- BaMn2P2 (No. 139): MS2 isotropic shear modulus 38.0 GPa, E (polycrystalline average) 92.8 GPa, effective isotropic Poisson ratio 0.221, stiffness matrix element C11 122 GPa, stiffness matrix element C12 16.8 GPa, stiffness matrix element C13 31.8 GPa
- hematite (diiron trioxide): r2SCAN isotropic shear modulus 87.3 GPa, E (polycrystalline average) 230 GPa, effective isotropic Poisson ratio 0.318, stiffness matrix element C11 351 GPa, stiffness matrix element C12 167 GPa, stiffness matrix element C13 140 GPa [experiment: shear modulus = 91 GPa (hematite, 298 K), Young's modulus = 200 GPa (hematite, approximate), Poisson's ratio = 0.28 (hematite, isotropic polycrystalline average), C11 = 355.9 GPa (single crystal, 298 K, ultrasonic)]
- PbCrO4 (lead(II) chromate) (No. 14): revPBE (remark: it relaxed far from the starting structure) isotropic shear modulus 11.8 GPa, E (polycrystalline average) 29.2 GPa, effective isotropic Poisson ratio 0.239, stiffness matrix element C11 70.5 GPa, stiffness matrix element C12 5.5 GPa, stiffness matrix element C13 16.9 GPa
- Pb5Ge3O11 (P3): revTPSS isotropic shear modulus 19.7 GPa, E (polycrystalline average) 49.5 GPa, effective isotropic Poisson ratio 0.255, stiffness matrix element C11 59.3 GPa, stiffness matrix element C12 23.4 GPa, stiffness matrix element C13 14.7 GPa [experiment: shear modulus = 23.82 GPa (trigonal, single crystal, 298 K, Hill average of single-crystal constants, adiabatic, ultrasonic pulse), Poisson's ratio = 0.249 (trigonal, single crystal, 298 K, Hill average of single-crystal constants, adiabatic, ultrasonic pulse), C11 = 68 GPa (298 K, ultrasonic), C12 = 25.7 GPa (298 K, ultrasonic), C13 = 17.9 GPa (298 K, ultrasonic pulse superposition)]
- cubic BAs (F-43m): r2SCAN+rVV10 isotropic shear modulus 138 GPa, E (polycrystalline average) 313 GPa, effective isotropic Poisson ratio 0.137, stiffness matrix element C11 292 GPa, stiffness matrix element C12 69.4 GPa, stiffness matrix element C13 69.4 GPa [experiment: shear modulus = 128 GPa (cubic), Young's modulus = 388 GPa (cubic, single crystal), Poisson's ratio = 0.22 (cubic), C11 = 291 GPa (single crystal, 295 K, picosecond interferometry), C12 = 79.5 GPa (zinc blende, single crystal, from C11 and literature bulk modulus)]
- h-holmium manganite: PBE isotropic shear modulus 72.5 GPa, E (polycrystalline average) 188 GPa, effective isotropic Poisson ratio 0.299, stiffness matrix element C11 215 GPa, stiffness matrix element C12 102 GPa, stiffness matrix element C13 122 GPa
- γ-copper monoiodide (No. 216): OFR2 isotropic shear modulus 16.0 GPa, E (polycrystalline average) 43.1 GPa, effective isotropic Poisson ratio 0.350, stiffness matrix element C11 60.2 GPa, stiffness matrix element C12 41.8 GPa, stiffness matrix element C13 41.8 GPa [experiment: C11 = 45.1 GPa (sphalerite), C12 = 30.7 GPa (sphalerite)]
- GdAl2 (Fd-3m): vdW-DF-cx isotropic shear modulus 63.5 GPa, E (polycrystalline average) 150 GPa, effective isotropic Poisson ratio 0.185, stiffness matrix element C11 170 GPa, stiffness matrix element C12 34.1 GPa, stiffness matrix element C13 34.1 GPa [experiment: C11 = 161 GPa, C12 = 34.92 GPa (4 K, measured elastic constants)]
- α-titanium (No. 194): RPBE isotropic shear modulus 48.0 GPa, E (polycrystalline average) 125 GPa, effective isotropic Poisson ratio 0.302, stiffness matrix element C11 170 GPa, stiffness matrix element C12 75.6 GPa, stiffness matrix element C13 69.3 GPa [experiment: shear modulus = 45.6 GPa (α), Young's modulus = 115.7 GPa (isotropic), Poisson's ratio = 0.34 (hcp), C11 = 162.4 GPa (single crystal), C12 = 92 GPa (hcp alpha, single crystal, ultrasonic), C13 = 69 GPa (hcp)]
- YB6 (Pm-3m): vdW-DF2 isotropic shear modulus 78.9 GPa, E (polycrystalline average) 204 GPa, effective isotropic Poisson ratio 0.294, stiffness matrix element C11 432 GPa, stiffness matrix element C12 31.6 GPa, stiffness matrix element C13 31.6 GPa [experiment: Young's modulus = 383 GPa]
- rock-salt burnt lime: rev-vdW-DF2 isotropic shear modulus 79.9 GPa, E (polycrystalline average) 194 GPa, effective isotropic Poisson ratio 0.212, stiffness matrix element C11 225 GPa, stiffness matrix element C12 55.8 GPa, stiffness matrix element C13 55.8 GPa [experiment: shear modulus = 74 GPa (rock salt, 273 K, Hill average of single-crystal constants, ultrasonic pulse), Young's modulus = 181 GPa (polycrystal, 273 K), Poisson's ratio = 0.223 (rock salt, 273 K, Hill average of single-crystal constants, ultrasonic pulse), C11 = 223 GPa (NaCl type, single crystal, 298 K), C12 = 57.67 GPa (B1)]
- C15 CaAl2 (No. 227): revPBE isotropic shear modulus 38.8 GPa, E (polycrystalline average) 93.8 GPa, effective isotropic Poisson ratio 0.208, stiffness matrix element C11 106 GPa, stiffness matrix element C12 27.2 GPa, stiffness matrix element C13 27.2 GPa [experiment: Young's modulus = 85.5 GPa (nanoindentation), C11 = 97 GPa]
- jamesonite (Pb4FeSb6S14): r2SCAN+D4 isotropic shear modulus 16.7 GPa, E (polycrystalline average) 43.1 GPa, effective isotropic Poisson ratio 0.291, stiffness matrix element C11 51.4 GPa, stiffness matrix element C12 20.8 GPa, stiffness matrix element C13 30.2 GPa
- NaMnF3 (Pnma): revTPSS isotropic shear modulus 25.5 GPa, E (polycrystalline average) 67.1 GPa, effective isotropic Poisson ratio 0.314, stiffness matrix element C11 110 GPa, stiffness matrix element C12 39.5 GPa, stiffness matrix element C13 49.1 GPa
- hexagonal hafnium diboride: rev-vdW-DF2 isotropic shear modulus 243 GPa, E (polycrystalline average) 555 GPa, effective isotropic Poisson ratio 0.141, stiffness matrix element C11 601 GPa, stiffness matrix element C12 70.5 GPa, stiffness matrix element C13 133 GPa [experiment: shear modulus = 228 GPa, Young's modulus = 500 GPa (AlB2 type), Poisson's ratio = 0.12 (polycrystal)]
- BeAl2O4 (Pnma): optB88-vdW isotropic shear modulus 152 GPa, E (polycrystalline average) 372 GPa, effective isotropic Poisson ratio 0.220, stiffness matrix element C11 416 GPa, stiffness matrix element C12 118 GPa, stiffness matrix element C13 103 GPa [experiment: shear modulus = 158.58 GPa (olivine, 298 K, Hill average from single-crystal constants, ultrasonic pulse), Young's modulus = 451 GPa (alexandrite), Poisson's ratio = 0.3]
- cubic cobaltosic oxide: HSE06+D3 (remark: D3 may have made this false) isotropic shear modulus 95.9 GPa, E (polycrystalline average) 254 GPa, effective isotropic Poisson ratio 0.326, stiffness matrix element C11 332 GPa, stiffness matrix element C12 198 GPa, stiffness matrix element C13 198 GPa [experiment: shear modulus = 83.7 GPa (polycrystal, 295 K, resonant ultrasound spectroscopy), Young's modulus = 219 GPa (polycrystal, 295 K, resonant ultrasound spectroscopy), Poisson's ratio = 0.308 (polycrystal, 295 K, resonant ultrasound spectroscopy)]
- PdH (Fm-3m): BEEF-vdW isotropic shear modulus 36.0 GPa, E (polycrystalline average) 100 GPa, effective isotropic Poisson ratio 0.394, stiffness matrix element C11 180 GPa, stiffness matrix element C12 147 GPa, stiffness matrix element C13 147 GPa
- NaCl-type potassium iodide: revPBE+D3 isotropic shear modulus 6.14 GPa, E (polycrystalline average) 15.8 GPa, effective isotropic Poisson ratio 0.282, stiffness matrix element C11 32.7 GPa, stiffness matrix element C12 1.8 GPa, stiffness matrix element C13 1.8 GPa [experiment: shear modulus = 5.91 GPa (rock salt, single crystal, 300 K, Hill average of single-crystal constants, ultrasonic pulse), Young's modulus = 15 GPa (polycrystal, 298 K), Poisson's ratio = 0.29 (NaCl structure, polycrystal, 298 K, Voigt-Reuss-Hill average of single-crystal constants, from single-crystal elastic constants), C11 = 27.6 GPa (295 K), C12 = 4.3 GPa (cubic, single crystal, 298 K)]
- epsilon-FeSi (P213): r2SCAN isotropic shear modulus 135 GPa, E (polycrystalline average) 331 GPa, effective isotropic Poisson ratio 0.224, stiffness matrix element C11 371 GPa, stiffness matrix element C12 114 GPa, stiffness matrix element C13 114 GPa [experiment: shear modulus = 116.5 GPa (ultrasonic interferometry with synchrotron X-rays), Young's modulus = 310 GPa, C11 = 316.7 GPa (single crystal, 300 K), C12 = 105.8 GPa (single crystal, 6.5 K, ultrasonic pulse-echo)]
- NaSi3BO8 (P-1): BLYP isotropic shear modulus 46.5 GPa, E (polycrystalline average) 113 GPa, effective isotropic Poisson ratio 0.220, stiffness matrix element C11 209 GPa, stiffness matrix element C12 13.3 GPa, stiffness matrix element C13 43.0 GPa
- zircon-type LuPO4 (I41/amd): optB88-vdW isotropic shear modulus 71.8 GPa, E (polycrystalline average) 187 GPa, effective isotropic Poisson ratio 0.300, stiffness matrix element C11 294 GPa, stiffness matrix element C12 31.9 GPa, stiffness matrix element C13 102 GPa [experiment: shear modulus = 73.3 GPa (Hill average of elastic constants measured by Brillouin scattering), Young's modulus = 192.1 GPa (Hill average of elastic constants measured by Brillouin scattering), Poisson's ratio = 0.31 (Hill average of elastic constants measured by Brillouin scattering), C11 = 320 GPa (Brillouin scattering), C12 = 36 GPa (Brillouin scattering), C13 = 115 GPa (Brillouin scattering)]
- LaRu4Sb12 (No. 204): r2SCAN0 isotropic shear modulus 61.0 GPa, E (polycrystalline average) 156 GPa, effective isotropic Poisson ratio 0.277, stiffness matrix element C11 236 GPa, stiffness matrix element C12 56.5 GPa, stiffness matrix element C13 56.5 GPa [experiment: C11 = 167.6 GPa (single crystal, 77 K, ultrasound)]
- MnP-type nickel monosilicide: vdW-DF-cx isotropic shear modulus 84.3 GPa, E (polycrystalline average) 218 GPa, effective isotropic Poisson ratio 0.296, stiffness matrix element C11 282 GPa, stiffness matrix element C12 175 GPa, stiffness matrix element C13 100 GPa [experiment: NiSi (Pnma): Young's modulus = 132 GPa (average for polycrystalline thin film)]